In2Si2O7 (C2/m) / GLLB-SC / calculated bandgap 5.54 eV
Sn5SiO12 (Cm) / DD-r2SCANH / calculated bandgap 4.84 eV
MgCdS2 (R-3m) / WC / calculated bandgap 1.26 eV
orthorhombic ZnSiN2 (Pna21), +0.5% biaxial strain in the (001) plane / HSE06 hybrid DFT / calculated bandgap 4.80 eV
BiIn3S2Te4 (R3m), constrained to the BiSc3S2Te4 lattice / SG4 / calculated bandgap 0.00 eV
ZnGaAlS2O2 (C2) / DFT-LDA / calculated bandgap 1.16 eV
Sc2In2AlN5 (R-3m) / GW (G0W0@r2SCAN) / calculated bandgap 2.53 eV
CdHgS2 (P-4m2), at 2 GPa / M06-HF / calculated bandgap 5.83 eV
Cs2SeF2Cl4 (I4/mmm) / DSH / calculated bandgap 4.88 eV
ScGa2AlN4 (P3m1), -3% (0001) biaxial strain / DFT-LDA / calculated bandgap 2.37 eV
LiSnF3 (R3m) / DD-r2SCANH / calculated bandgap 6.26 eV
BaS2 (I4/mcm), on the lattice of SrS2 / HSE12 / calculated bandgap 2.56 eV; vs measured: BaS2 (C2/c): band gap 2.72 eV (nanostructure, diffuse reflectance)
AgCu2AuSn2 (I4mm), +1.8% shear strain between [110] and [001] / HISS+SOC / calculated bandgap 0.00 eV
La2Pd2PBiO2 (P4mm) / HSE12s / calculated bandgap 0.00 eV
Ag2MnZrSe4 (Fmm2) / HISS / calculated bandgap 2.79 eV
ZrAgGa2 (P4/mmm), -1.5% (001) biaxial strain / HSE06 hybrid DFT / calculated bandgap 0.00 eV
Rb2CdThSe4 (P2/m) / TASK / calculated bandgap 2.85 eV
Hg3As2BrCl (P1) / GW (G0W0@HSE06) / calculated bandgap 1.58 eV
Al3BP4 (Amm2) / HSEsol / calculated bandgap 1.60 eV
SrMgAg (P4/nmm) / HSE06 hybrid DFT / calculated bandgap 0.00 eV
Ag5Al3 (P4/mmm) / r2SCAN meta-GGA / calculated bandgap 0.00 eV
SrTiV2O8 (P-3m1), constrained to the SrHfV2O8 lattice / r2SCAN0 / calculated bandgap 4.84 eV
Y4SnN2S (P-6m2) / HSEsol / calculated bandgap 0.00 eV
InAl4N2P3 (R3m) / HSE06 hybrid DFT / calculated bandgap 0.59 eV
SrPbAlTaO6 (F-43m) / WC / calculated bandgap 3.44 eV
Rh3Zn2Sb (P-3m1), +3% strain along the [11-20] axis, no transverse cell relaxation / DFT-LDA / calculated bandgap 0.00 eV
Sr3Ga2S6 (I4/mmm) / DFT-LDA / calculated bandgap 0.00 eV
TiRu3B (Pm-3m) / HSE03+SOC / calculated bandgap 0.00 eV
LaPdGeN (P4/nmm) / DFT (PBEsol) / calculated bandgap 0.00 eV
BaMg4O5 (C2/m) / DFT-LDA / calculated bandgap 2.80 eV
Ag2ZnPbS4 (I-4) / TASK / calculated bandgap 0.31 eV
Na3PS3 (R3m) / GW (G0W0@LDA) / calculated bandgap 3.87 eV